{"formula": "sulvanite-type copper tantalum selenide", "xc": "DFT (r2SCAN)", "bulk modulus B [GPa]": 38}
{"formula": "LaThSi2", "sg": "Amm2", "xc": "DFT (r2SCAN)", "bulk modulus B [GPa]": 81}
{"formula": "Pd3Zn", "sg": "No. 139", "xc": "DFT (r2SCAN)", "bulk modulus B [GPa]": 170}
{"formula": "Y2MnS4", "sg": "No. 227", "xc": "DFT (r2SCAN)", "bulk modulus B [GPa]": 67}
{"formula": "NpCl4 (neptunium(IV) chloride)", "sg": "No. 141", "xc": "DFT (r2SCAN)", "bulk modulus B [GPa]": 35}
{"formula": "NaTlAg2F6", "sg": "P21/c", "xc": "r²SCAN+rVV10", "bulk modulus B [GPa]": 60}
{"formula": "Lu4Ga2O", "sg": "No. 139", "xc": "DFT (r2SCAN)", "bulk modulus B [GPa]": 86}
{"formula": "ZrTiO4", "sg": "P2/c", "expt.": "ZrTiO4 (columbite-type (alpha-PbO2), disordered cations, Pbcn): bulk modulus 144 GPa (ceramic, 300 K, high-pressure x-ray diffraction)", "xc": "DFT (PBE)", "bulk modulus B [GPa]": 148}